silicon monotelluride (SiTe) (space group Cmc2$_1$), uniaxial strain ∥ [001]: -0.75% | TASK | calculated minimum direct band gap: 1.321 eV
C$_4$H$_6$Se (space group C2/c) | vdW-DF-cx (remark: doubtful: it includes the strain energy of another functional's geometry) | E$_{form}$: 0.1 eV/atom
ScNiAl$_2$ (space group Cmcm), uniaxial strain ∥ [100]: +2.4% | r2SCAN | reflectance at 589 nm: 54.21 % | n at 589 nm: 2.951 | absorption index k at 589 nm: 3.189 | n at 193 nm: 1.340 | absorption index k at 193 nm: 2.448
TiGe$_2$SiO$_8$ (space group Cmmm) | PBEsol | E$_{form}$: -2.3 eV/atom
W$_3$Si$_2$ (space group P4/mbm), +1% (001) biaxial strain | r2SCAN | volume per atom: 14 Å³ per atom
Gd$_4$BiSbO$_4$ (space group P4/mmm) | MACE-MPA-0 (machine-learned potential) | bulk modulus B: 73 GPa
lutetia (Lu$_2$O$_3$) (space group Cmcm) | r2SCAN | 50th-percentile optical transition energy: 9.450 eV
lutetium(III) selenide (Lu$_2$Se$_3$) (space group R$\bar{3}$m) | r2SCAN+D3(BJ) | volume per atom: 28 Å³ per atom
rock-salt cadmium telluride | CHGNet 0.3.0 (machine-learned potential) | volume per atom: 29 Å³ per atom [lab value: CdTe (F-43m): volume 34.01 Å³/atom (diffraction)]
MgTi$_3$Fe$_4$ (space group R$\bar{3}$m) | r2SCAN (remark: doubtful) | volume per atom: 14 Å³ per atom
Zn6STeSe4 (space group C2/m) | optPBE-vdW (remark: doubtful: it includes the strain energy of another functional's geometry) | E$_{form}$: -0.4 eV/atom
CrRu (space group Pm$\bar{3}$m) | BEEF-vdW | elastic stiffness c12: 205.3 GPa | elastic stiffness c44: 127.3 GPa | maximum spin magnetic moment on a single atom: 1.977 μ_B | VRH Poisson's ratio: 0.384
SrTaCl$_7$ (space group P2$_1$/m) | r2SCAN | E$_{form}$: -1.8 eV/atom
Zr$_6$FeSb$_2$ (space group P$\bar{6}$2m) | HSE06 | volume per atom: 21 Å³ per atom
W$_2$Ni$_6$SiGe$_3$ (space group I4mm) | r2SCAN | E$_{form}$: 0.0 eV/atom
LaCrCl$_2$F$_4$ (space group I4/mmm), +2% (001) biaxial strain, out-of-plane dimension fixed | r2SCAN+rVV10 | magnetic moment per atom: 0.4 μB per atom
Fr2AsOF5 (space group I4mm), -2.4% uniaxial strain along [110] | PBEsol | conduction-band effective mass: 0.75 mₑ
CoNb$_6$ (space group I4/mmm) | SevenNet-l3i5 (machine-learned potential) | volume per atom: 17 Å³ per atom
vanadium dioxide (VO$_2$) (space group Fmm2) | r2SCAN+D3(BJ) | volume per atom: 10 Å³ per atom [lab value: VO2 (P21/c): volume 9.84 Å³/atom (diffraction)]
SrGe$_2$Se$_3$ (space group Immm), using the SrSn$_2$Se$_3$ cell parameters | HSE06 | calculated minimum direct band gap: 1.783 eV
Zr$_2$NiAs$_2$ (space group P6$_3$/mmc) | r2SCAN | a-axis length: 3.907 Å | lattice parameter c: 13.25 Å | ρ$_{calc}$: 7.414 g/cm³ | average nearest-neighbor distance: 2.523 Å
BaCaMnCoO$_5$ (space group I4/mmm), uniaxial strain ∥ [001]: -1% | PBEsol | D(E) averaged from about 0.4 eV below to about 0.4 eV above E$_F$: 0.457 states/eV per atom | spin polarization around the Fermi energy: -33.04 % | maximum spin magnetic moment on a single atom: 3.007 μ_B
copper(I) dicyanamide (CuC$_2$N$_3$) (space group Cmcm), uniaxial strain ∥ [001]: -2% | r2SCAN+D3(BJ) | volume per atom: 13 Å³ per atom
Fe$_3$Co$_2$PdNi$_6$ (space group Pmm2) | MACE-MPA-0 (machine-learned potential) | min. optical phonon freq. at Γ (imag. as negative): 100.2 1/cm